First-principles data

| Crystal | Symmetry | System | Method | Theoretical band gap [eV] | experiment |
|---|---|---|---|---|---|
| ZrSSe | R3m | sheet, layer count 1 | PBE+D3(BJ) | 0.88 | ZrSSe (P-3m1): band gap = 1.46 eV (single crystal, n-type, approximate) |
| W3Si2Ge4 | Fmm2 | - | DFT-PBEsol | 0.00 | - |
| LiO4I | I41/a | sheet, 5 layers | PBE+D3(BJ) | 1.75 | - |
| hexagonal lithium antimonide | - | - | rev-vdW-DF2 | 0.46 | band gap = 1.0 eV (α, Na3As type, thermal gap, approximate) |
| Ta2WS6 | Cm | sheet, 2 layers | PBE+D3(BJ) | 0.00 | - |
| chalcopyrite lithium gallium telluride | - | - | GW (G0W0@PBE) | 2.60 | band gap = 2.31 eV (chalcopyrite) |
| GaSe | P-6m2 | sheet, 3 layers | PBE0@PBE | 2.56 | GaSe (monolayer, P-6m2): band gap = 3.5 eV (monolayer, film, scanning tunnelling spectroscopy) |
| Ca3SiN | Pm-3m | - | DFT (LDA) | 0.00 | - |